First-principles data

According to RPBE, Pb2NbSnO6 [P4/mmm] has a DOS near EF (about ±0.2 eV) of 0.241 states/eV per atom.
At the PBEsol+U level, MgO3Zn2 [P3m1] (17% unlike-species pairs, P3m1 ordering) (remark: doubtful: it includes the strain energy of another functional's geometry) shows an energy difference ΔE with respect to the P3m1 arrangement having 33% dissimilar-atom pairs of 2.165 meV atom⁻¹.
At the PBE level, HfMoN2 [P-3m1] (remark: doubtful: it includes the strain energy of another functional's geometry) shows an E_f of -0.8 eV per atom.
According to WC, VPO5 [C2/m] (+4.5% shear strain between [010] and [100]) (remark: doubtful) has an effective mass of electrons of 3.67 mₑ.
According to PBEsol, TiW3 [C2/m] (uniaxial [010] strain of +2%, laterally clamped) has a calculated E_gap of 0.0 eV.
According to GFN1-xTB (tight binding), Se2Ti [P63/mmc] (under 2 GPa pressure) has a volume per atom of 19 Å³/atom. Measurements on Se2Ti (P-3m1) at ambient pressure find a volume of 21.60 Å³/atom (diffraction).
At the PBE+D3(BJ) level, BPO4 [P1] (-1% biaxial strain in the (001) plane) shows a calculated direct band gap of 5.498 eV.
At the PBEsol level, Cr2WHfN4 [P3m1] (-3% biaxial strain in the (0001) plane, other dimensions held) (remark: doubtful) shows a calculated E_gap of 0.0 eV.
According to PBE, AsGa3P2 [Imm2] (+2.4% axial strain in the [001] direction) has a volume per atom of 22 Å³/atom.
According to PBEsol, NbO6RuSr2 [C2/m] (+1% axial strain in the [010] direction) has a maximum distance from Nb to its first-shell neighbors of 1.979 Å and a ⟨ε⊥⟩ of -0.305 %.
According to PBE, baddeleyite-type O2Ti (biaxial ε∥ = +1.6%, (001) plane) has a volume per atom of 10 Å³/atom. As measured, unstrained O2Ti (P21/c) has a volume of 8.68 Å³/atom (diffraction).
At the MACE-MPA-0 (machine-learned potential) level, perovskite TiFeO3 [Pnma] shows a volume per atom of 10 Å³/atom. When TiFeO3 (R-3) is measured, the volume is 10.53 Å³/atom (diffraction).
At the PBEsol level, zincblende Sn0.5Si0.5 (biaxial ε∥ = -3%, (111) plane) shows a strain energy per atom of 22.77 meV atom⁻¹ and a ⟨σ∥⟩ (tension positive) of -4.700 GPa.
According to PBEsol, Ga2Al3N5 [R3m] (+1.5% shear strain between [11-20] and [1-100]) has a mh* (harmonic average over directions) of 0.614 mₑ, a strain energy per atom of 1.013 meV atom⁻¹ and a shear stress of 2.000 GPa.
According to PBEsol, Ge2SeSnTe2 [P3m1] (biaxial ε∥ = -1.5%, (0001) plane) has a strain along the (0001) plane normal of 1.524 %.
At the PET-OMat-S (machine-learned potential) level, N8SiZr5 [R-3m] (remark: without LO-TO splitting) shows a highest Γ-point phonon frequency of 781 cm⁻¹.
According to revPBE, Ge2PbSn3 [P3m1] has a DOS near EF (about ±0.2 eV) of 0.203 states/eV per atom.
At the r2SCAN level, 10H-SiC [P3m1] (at 15 GPa) shows a mh* (harmonic average over directions) of 0.641 mₑ. As measured, SiC (α, hexagonal, P63mc) at ambient pressure has a hole mass of 1 m_e.
At the PBE level, CdMgGe2O6 [R3] shows a volume per atom of 11 Å³/atom.
At the PBE level, CoGe2NiTi2 [Pmn21] (biaxial ε∥ = +2.4%, (001) plane) shows a volume per atom of 14 Å³/atom.
At the PBEsol level, MgS [P63mc] (biaxial ε∥ = +3%, (0001) plane) shows a strain along the (0001) plane normal of -2.688 %.
According to PBEsol, KNbO3 [Pm-3m] (biaxial ε∥ = +2%, (001) plane) has a strain energy per atom of 13.20 meV atom⁻¹ and a ⟨σ∥⟩ (tension positive) of 8.310 GPa.
According to PBEsol, Au2GeS4Zn [I-42m] (under 1.5 GPa pressure) has a unit cell dimension a of 5.331 Å, a volumetric mass density of 6.677 g/cc, a mean nearest-neighbour (NN) spacing of 2.320 Å, a minimum distance from S to its nearest neighbors of 2.263 Å, a maximum distance from S to its first-shell neighbors of 2.456 Å and a relative volume change of -1.839 %.
At the PBEsol level, Hg3Se2SnTe2 [Pmmm] shows a DOS near EF (about ±0.2 eV) of 0.297 states/eV per atom.